With mTASK, we obtain for LiTiIrSn (space group F-43m) (using the LiHfIrSn cell parameters) (remark: doubtful) a hole mass (harmonic mean over directions) of 0.714 m_e.
With GGA-PBEsol, we obtain for chalcopyrite CuGaTe2 (space group I-42d) (under uniaxial strain of -1.5% in the [100] direction) a hole mass (harmonic mean over directions) of 0.092 m_e, an energy relative to the unstrained cell of 0.902 meV/atom and a uniaxial stress, positive in tension of -0.685 GPa. In experiments on CuGaTe2 (I-42d), the hole mass is 0.65 m_e (powder, doped, 300 K, density-of-states mass from measured Seebeck and Hall data).
With MGGAC, we obtain for RbBrF2 (space group R-3m) a hole mass (harmonic mean over directions) of 3.231 m_e.
Calculations on NaGaSTe (space group Ima2) (external pressure of 4.5 GPa) with GGA-PBEsol yield a hole mass (harmonic mean over directions) of 0.598 m_e.
Calculations on Mg3ZnSeS2Te (space group Fmm2) with MS-PBEl yield a hole mass (harmonic mean over directions) of 0.671 m_e.
With revTPSS, we obtain for Kr (space group Fm-3m) (external pressure of 3 GPa) a hole mass (harmonic mean over directions) of 1.320 m_e.
Calculations on C8H20AuF6N4P (space group C2/m) (at 4 GPa) with r²SCAN+D3(BJ) (remark: doubtful) yield a hole mass (harmonic mean over directions) of 2.505 m_e.
Calculations on O3-LiCrO2 (under uniaxial strain of -1.6% in the [0001] direction) with r²SCAN (remark: not the ground state) yield a hole mass (harmonic mean over directions) of 3.416 m_e, a largest spin moment on one atom of 2.871 μB, an energy relative to the unstrained cell of 1.652 meV/atom and a uniaxial stress, positive in tension of -3.378 GPa. Measurements on unstrained LiCrO2 (R-3m) find an ordered moment of 2.68 μB (for Cr, neutron diffraction).
With r²SCAN, we obtain for LaAlGeN2O2 (space group P3m1) a hole mass (harmonic mean over directions) of 1.460 m_e.
With r²SCAN, we obtain for Cd3SbCl3 (space group Pm) a hole mass (harmonic mean over directions) of 0.269 m_e, a shear modulus (Hill average) of 6.29 GPa, a Young's modulus (Hill average) of 16.39 GPa, a Poisson's ratio (Hill average) of 0.303 and a longitudinal speed of sound in a polycrystal of 2.367 km/s.
Calculations on C11H17NO3 (space group P1) with HSE06+D3(BJ) (remark: doubtful) yield a hole mass (harmonic mean over directions) of 5.971 m_e.
With mBEEF, we obtain for C6H22Br4N2Sn (space group P-1) (remark: doubtful) a hole mass (harmonic mean over directions) of 3.249 m_e.